compound & symmetry & system & theory & remark & result & expt. \\
\hline
GeSi3 & R3m & +1.6% biaxial strain in the (0001) plane, other dimensions held & GFN1-xTB (tight binding) & - & calculated smallest direct gap 0.892 eV & - \\
In2AlAsSb2 & P3m1 & -1% biaxial strain in the (0001) plane & hybrid DFT (HSE06) & - & calculated smallest direct gap 0.210 eV; energy relative to the unstrained cell 2.136 meV/atom; mean in-plane stress, positive in tension -1.128 GPa & - \\
Ge2Si & No. 156 & - & hybrid DFT (HSE06) & - & calculated smallest direct gap 1.533 eV & - \\
ZnLuNO & No. 51 & - & DFT (r2SCAN) & - & calculated smallest direct gap 1.456 eV & - \\
BaGeAs2O8 & No. 12 & -3% (001) biaxial strain & HSE12s & - & calculated smallest direct gap 5.710 eV & - \\
scheelite CaWO4 & - & uniaxial ε_[001] = +2%, ε⊥ = 0 & r2SCAN+D3(BJ) & - & calculated smallest direct gap 4.621 eV & - \\
NaKSeS & No. 156 & - & DFT (r2SCAN) & - & calculated smallest direct gap 1.665 eV & - \\
CuAlSi2O6 & No. 155 & - & OFR2 & - & calculated smallest direct gap 1.245 eV & - \\
Pb5ZnS6 & No. 164 & - & HSE12 & - & calculated smallest direct gap 1.034 eV & - \\
Sr3Ti2ZrO9 & P-3m1 & +1.2% biaxial strain in the (0001) plane & hybrid DFT (HSE06) & - & calculated smallest direct gap 3.852 eV & - \\
LaYO4 & P1 & +1.5% biaxial strain in the (010) plane & DFT (LDA) & - & calculated smallest direct gap 2.626 eV & - \\
Ga4P3As & Pmm2 & - & DFT (r2SCAN) & - & calculated smallest direct gap 1.783 eV & - \\
HfZrS2Se2 & No. 8 & - & r2SCAN+D3(BJ) & - & calculated smallest direct gap 0.943 eV & - \\
BaSrHf2O6 & R3 & +2.25% shear strain between [0001] and [11-20] & hybrid DFT (HSE06) & - & calculated smallest direct gap 6.131 eV & - \\
wolframite-type GaTaO4 & No. 13 & - & DD-r2SCANH+SOC & - & calculated smallest direct gap 6.229 eV & - \\
epsilon-InSe & No. 187 & uniaxial strain ∥ [0001]: -3% & PBEsol+D3 & doubtful: the gap is so narrow that the bands may be crossed or inverted & calculated smallest direct gap 0.072 eV & unstrained InSe (P-6m2): band gap = 1.31 eV (4 K, near-band-edge photoluminescence peak) \\